First-principles data

| Crystal | Space group | Case | experiment | Theory | Remark | Result |
|---|---|---|---|---|---|---|
| Sr2AlNbO6 | Fm-3m | +1.2% uniaxial strain along [111] | - | DFT-PBEsol | - | theoretical minimum vertical band gap 3.011 eV |
| LaLu2O4 | Cmcm, No. 63 | - | - | DFT-HSE06 | - | enthalpy of formation -3.3 eV/atom |
| weberite-type La3NbO7 | Pnma, No. 62 | +1.2% biaxial strain in the (100) plane | - | optPBE-vdW | - | theoretical minimum vertical band gap 3.129 eV |
| RbAuH2S2 | Pm | - | - | GW (G₀W₀@PBE) | - | theoretical minimum vertical band gap 2.512 eV |
| PdPt2NiGe2 | P3m1, No. 156 | +3% uniaxial strain along [1-100] | - | DFT-PBEsol | - | V/N 15 Å³ per atom |
| lead metastannate | I4/mcm, No. 140 | -0.75% biaxial strain in the (001) plane | unstrained PbSnO3 (Fd-3m): volume = 15.39 Å³/atom (diffraction) | PET-MAD-S 1.6 (machine-learned potential) | - | V/N 13 Å³ per atom |
| TaPd7 | I4/mmm, No. 139 | - | - | PBEsol+DMFT | - | theoretical band gap 0.0 eV |
| ZnGeO3 | R32 | on the lattice of NiGeO3 | - | r²SCAN+rVV10 | - | theoretical band gap 2.6 eV |
| Ba2ZnBi2 | Ibam | - | a = 7.28, b = 14.325, c = 7.089 Å (200 K, diffraction, on the paper's own axes) | DFT-r2SCAN | - | unit-cell parameter a 7.349 Å; lattice parameter b 14.46 Å; cell parameter along the c axis 7.146 Å; mass per unit volume 6.628 g/cm3; avg. NN distance rNN 3.080 Å |
| NiAgAu2In2 | P3m1, No. 156 | - | - | DFT-PBEsol | without LO-TO splitting | highest-frequency Γ mode without LO–TO splitting 171 cm-1 |
| titanium monoboride | Pnma, No. 62 | +2.4% biaxial strain in the (010) plane | unstrained TiB (Pnma): volume = 10.67 Å³/atom (diffraction) | CHGNet 0.3.0 (machine-learned potential) | - | V/N 11 Å³ per atom |
| Rb2AgBr7 | I4/mmm, No. 139 | - | - | DFT-HSE06 | - | theoretical band gap 1.3 eV |